ordered CaCuSb0.25As0.75 in I4mm, No. 107, at 10 gigapascals; r2SCAN+D4; cell volume per atom 17.9 Å3/atom
Ti4Ga3 in P6/mmm, No. 191; r2SCAN+D3(BJ); cell volume per atom 15.3 Å3/atom
ordered LaTe0.25Se0.75At in Cm, No. 8; PET-MAD-S 1.6+D3(BJ) (machine-learned potential); cell volume per atom 39.6 Å3/atom
HfZr2S3Se3 in P3m1; rVV10; cell volume per atom 24.4 Å3/atom
ordered In0.4Al0.6P0.8Sb0.2 in R3m, No. 160, +1% (11-20) biaxial strain; GFN1-xTB (tight binding); cell volume per atom 23.9 Å3/atom
ordered Ge1.5Si1.5C in Pmm2, No. 25; DFT-LDA; cell volume per atom 15.5 Å3/atom
Sc4SbTe4 in C2/m, No. 12, ε_[001] = -1%, uniaxial; HSE06 hybrid DFT; cell volume per atom 27.5 Å3/atom
Ni2Cu3 in P-3m1, No. 164; HSE06 hybrid DFT; cell volume per atom 12.8 Å3/atom
BaCuSn2Ge in I4mm, No. 107; GGA-PBEsol; cell volume per atom 24.0 Å3/atom
CoMn in Pm-3m; HSEsol (remark: doubtful); cell volume per atom 12.8 Å3/atom
Pd2Zn3 in P-3m1; GGA-PBEsol; cell volume per atom 15.6 Å3/atom
CsRbHfCl6 in F-43m, No. 216; SG4; cell volume per atom 31.0 Å3/atom
InGa6N5As2 in R3m, No. 160; GGA-PBEsol; cell volume per atom 14.8 Å3/atom
PbGe8C in R3m; r2SCAN meta-GGA; cell volume per atom 22.3 Å3/atom
ordered Mg0.5Zn0.5 in Cmmm, No. 65; PET-MAD-S 1.6 (machine-learned potential); cell volume per atom 17.3 Å3/atom
VMoF6 in R-3, +0.75% uniaxial strain along [11-20]; r2SCAN meta-GGA; cell volume per atom 13.2 Å3/atom
Al3As3Si3Se2S in P31m, No. 157; HSE06+D3; cell volume per atom 23.8 Å3/atom
AgCu2PS4 in I-42m, No. 121; PET-OMAD-S+D3(BJ) (machine-learned potential); cell volume per atom 17.3 Å3/atom
Zr3S3Se2Te in P3m1, No. 156, -0.8% (0001) biaxial strain; rVV10; cell volume per atom 25.0 Å3/atom
BaWS4 in I41/a; GGA-PBEsol; cell volume per atom 27.5 Å3/atom
SrMg2H6 in P4/mmm, No. 123; MACE-MPA-0 (machine-learned potential); cell volume per atom 13.1 Å3/atom
NaBVO4 in I-4, No. 82; r2SCAN+D3(BJ); cell volume per atom 12.0 Å3/atom
gamma-P3N5, ε_[100] = -1%, uniaxial; r2SCAN meta-GGA; cell volume per atom 9.2 Å3/atom; vs expt.: unstrained P3N5 (Imm2): volume 9.25 Å³/atom (diffraction)
Cd6STe5 in C222, No. 21; GGA-PBEsol; cell volume per atom 32.4 Å3/atom